DFT results

Task: estimate the PW91 result for O5SbTa [I4mm, no. 107] (remark: without LO-TO splitting).
Answer: highest optical phonon frequency at Γ 958 1/cm

Task: estimate the PBEsol result for Y2ScInN4 [C2/m] (-1.2% uniaxial strain along [001]) (remark: without LO-TO splitting).
Answer: highest optical phonon frequency at Γ 574 1/cm

Q: What does SevenNet-0 (machine-learned potential) give for O9Sr3TiZr2 [Cmmm, no. 65] (remark: without LO-TO splitting)?
A: The highest optical phonon frequency at Γ is 810 1/cm.

Q: What does PBE give for InO3Sc [R3c, no. 161] (-4.5% isotropic strain within the (0001) plane) (remark: without LO-TO splitting)?
A: The highest optical phonon frequency at Γ is 664 1/cm.

Q: What does PBE give for TiPtZn2 [Fm-3m] (remark: without LO-TO splitting)?
A: The highest optical phonon frequency at Γ is 246 1/cm.

Q: What does SevenNet-0 (machine-learned potential) give for CaHgOS [P6_3mc, no. 186] (-0.8% isotropic strain within the (0001) plane) (remark: without LO-TO splitting)?
A: The highest optical phonon frequency at Γ is 465 1/cm.

Q: What does rigid-ion Morse (force field) give for CoMgO2 [Pmn2_1, no. 31] (remark: without LO-TO splitting)?
A: The highest optical phonon frequency at Γ is 615 1/cm.

Task: estimate the MACE-MPA-0 (machine-learned potential) result for GaAl2Sb3 [I-4m2] (+1% uniaxial strain along [001]) (remark: without LO-TO splitting).
Answer: highest optical phonon frequency at Γ 291 1/cm

Task: estimate the vdW-DF-C09 result for SSe2Sn3 [P-3m1, no. 164] (at p = 1.5 GPa) (remark: without LO-TO splitting).
Answer: highest optical phonon frequency at Γ 211 1/cm

Q: What does PBEsol give for YTaO4 [P-4m2] (remark: without LO-TO splitting)?
A: The highest optical phonon frequency at Γ is 664 1/cm.
Experimentally, YTaO4 (C2/c) has a highest zone-centre phonon of 825 cm⁻¹ (powder, Raman at room temperature).

Task: estimate the LDA result for Ca2AuAg [Fm-3m] (remark: without LO-TO splitting).
Answer: highest optical phonon frequency at Γ 213 1/cm

Q: What does PBEsol give for Al2CuIr [P4/mmm, no. 123] (at p = 2 GPa) (remark: without LO-TO splitting)?
A: The highest optical phonon frequency at Γ is 406 1/cm.